formula & space group & system & method & remark & result & experiment \\
\hline
orthorhombic cadmium germanium phosphide & Amm2, No. 38 & - & DFT-PBEsol & - & cell volume per atom 22.7 Å³ per atom & CdGeP2 (I-42d): volume 22.15 Å³/atom (diffraction) \\
rhombohedral TaW₆Al & R3̄m, No. 166 & - & DFT-r2SCAN & - & a-axis length 4.487 angstrom; unit-cell edge length c 22.00 angstrom; D_calc 17.03 g/cm3; mean nearest-neighbour (NN) spacing 2.725 angstrom & - \\
orthorhombic HfTi₂Pt₄Sb₄ & Ama2, No. 40 & - & TPSS & doubtful: it includes the strain energy of another functional's geometry & E − E(I4̄2m ordering) -2.659 meV per atom & - \\
rhombohedral Mg₂ScNi₉ & R3̄m, No. 166 & - & MS1 & - & magnetic moment per atom 0.24 Bohr magnetons per atom & - \\
Li3N & P6/mmm & +2.4% biaxial strain in the (0001) plane & TASK & - & electron effective mass 0.33 mₑ & - \\
Co2Pd2Cu & I4mm & - & DFT-r2SCAN & - & cell volume per atom 12.7 Å³ per atom & - \\
tetragonal Y₄SiSe₃ & I4/mmm, No. 139 & - & DFT-PBEsol & - & formation energy per atom -1.68 eV per atom & - \\
trigonal KZnCoH₆ & P312, No. 149 & using the RbZnCoH₆ cell parameters & DFT-PBEsol & - & computed band gap Eg 1.70 eV & - \\
orthorhombic strontium orthogermanate & Fddd, No. 70 & uniaxial strain ε = -0.8% along [100] & DFT-PBEsol & - & electron effective mass 0.39 mₑ & - \\
hexagonal Ti₃Pd₂PtIn₃ & P6̄2m, No. 189 & - & DFT-r2SCAN & - & magnetic moment per atom 0.25 Bohr magnetons per atom & - \\
monoclinic Zn₃Sn₂Se₂Te₃ & C2/m, No. 12 & - & DFT-PBEsol & without LO-TO splitting & top zone-centre optical mode 212 1/cm & - \\
Ti5Au & P4/mmm & - & DFT-HSE06 & - & DOS within ~0.2 eV of EF 0.720 states/eV per atom & - \\
tetragonal KAlSiO₄ & I4̄, No. 82 & - & DFT-HSE06 & - & cell volume per atom 15.5 Å³ per atom & KAlSiO4 (P63): volume 14.35 Å³/atom (diffraction) \\
rhombohedral TlUF₆ & R3̄, No. 148 & - & HISS & - & largest atomic spin magnetic moment 0.856 μ_B & - \\
SnPtS2Te2 & P2/m & -2.4% biaxial strain in the (001) plane & rev-vdW-DF2 & - & DOS within ~0.2 eV of EF 0.265 states/eV per atom; strain-induced change in total energy 7.092 meV per atom; half-trace of the in-plane stress tensor (compression negative) -1.849 GPa & - \\
tetragonal YGaSnSi & P4/mmm, No. 123 & - & HISS & - & computed band gap Eg 0.00 eV & - \\
monoclinic BaCa₅O₆ & C2/m, No. 12 & - & DFT-r2SCAN & - & cell volume per atom 15.1 Å³ per atom & - \\
monoclinic cobalt diselenide & C2/m, No. 12 & - & DFT-HSE06 & - & cell volume per atom 16.9 Å³ per atom & CoSe2 (Pa-3): volume 16.76 Å³/atom (diffraction) \\
C15 PuAl₂ & - & - & DFT-PBEsol & not the ground state & D_calc 8.602 g/cm3; mean nearest-neighbour (NN) spacing 2.887 angstrom; a-axis length 7.721 angstrom; average nearest-neighbor distance at the 6-coordinate Al site 2.730 angstrom & density 8.06 g/cm³ (Cu2Mg type, X-ray), a = 7.831 Å (Cu2Mg type) \\
trigonal TiMo₃Si₂C₆ & P3m1, No. 156 & - & BEEF-vdW & - & formation energy per atom 0.19 eV per atom & - \\
tetragonal TaMo₇ & P4/mmm, No. 123 & - & PET-MAD-S 1.6 (machine-learned potential) & without LO-TO splitting & top zone-centre optical mode 223 1/cm & - \\
monoclinic NbReSe₄ & Pm, No. 6 & - & HSE06+D3(BJ) & - & electron effective mass 0.51 mₑ & - \\
Al5P2AsSb2 & Imm2 & - & DFT-HSE06 & - & a-axis length 4.089 angstrom; length of lattice vector b 4.090 angstrom; unit-cell edge length c 28.96 angstrom; D_calc 3.532 g/cm3; mean nearest-neighbour (NN) spacing 2.470 angstrom; minimum distance from Sb to its nearest neighbors 2.612 angstrom & - \\
double perovskite Cs₂AgAsCl₆ & - & - & DFT-HSE06 & - & computed direct band gap 3.212 eV & - \\